Calculated properties

[PBEsol+SOC] Au2 Pd1 Zn1 (P4/mmm): average DOS within approximately ±0.2 eV of the Fermi level = 0.334 states/eV per atom
[MACE-MPA-0+D3(BJ) (machine-learned potential)] Cd2 O3 Sr1 (Immm): average volume per atom = 15.0 Å³ per atom
[PBEsol] scheelite-type scandium vanadate (I41/a): formation energy = -2.95 eV atom⁻¹
[rev-vdW-DF2] Br2 I1 In1 (C2/m): calculated lowest direct bandgap = 1.375 eV
[HSE06] Ca2Cu3 (P-3m1): wavenumber of the lowest-lying optical phonon at the Brillouin zone centre (negative if imaginary) = 77.95 cm⁻¹
[r²SCAN] In1 Pt1 Ti1 (P63/mmc): room-temperature resistivity = 29.8 μΩ cm
[r²SCAN] Ga2 La1 Si2 (P-3m1): formation energy = -0.40 eV atom⁻¹
[PBEsol] ordered In0.5Al0.5Se (C2/c): wavenumber of the lowest-lying optical phonon at the Brillouin zone centre (negative if imaginary) = -33.87 cm⁻¹
[HISS+SOC] K2NaInI4 (P2/m), +0.75% uniaxial strain along [010]: calculated lowest direct bandgap = 3.657 eV
[PBEsol] wurtzite cadmium selenide, -0.5% isotropic strain within the (10-10) plane: average volume per atom = 28.1 Å³ per atom [measured: unstrained CdSe (P63mc): volume = 28.05 Å³/atom (diffraction)]
[r²SCAN] Ga1 Hf1 In2 (I-4m2): density ρ = 9.725 g cm⁻³, mean nearest-neighbour (NN) spacing = 2.931 angstrom, lattice parameter along the a axis = 4.145 angstrom, c lattice constant = 9.497 angstrom, mean bond length between the Ga site and its 12 nearest neighbours = 3.078 angstrom
[HSE06] Ni1 O2 Pd1 (R-3m), +1% isotropic strain within the (0001) plane: wavenumber of the lowest-lying optical phonon at the Brillouin zone centre (negative if imaginary) = -418.1 cm⁻¹
[r²SCAN] Cd2 Mg1 S4 Zn1 (P-42m): formation energy = -1.07 eV atom⁻¹
[PET-OMAD-S (machine-learned potential)] Cu1 Sn1 Ti1 Zn1 (Pmmm) (remark: without LO-TO splitting): highest Γ-point phonon frequency = 278 cm⁻¹
[BEEF-vdW] Rh1 Sn1 (P63/mmc) (remark: doubtful): average electron speed at the Fermi level = 7.614 10⁵ m/s
[r²SCAN] Be1 Ge2 Mg1 P4 (I-4), +1% isotropic strain within the (110) plane: E(ε) − E(0) = 2.071 meV atom⁻¹, avg. in-plane stress (+ = tension) = 1.665 GPa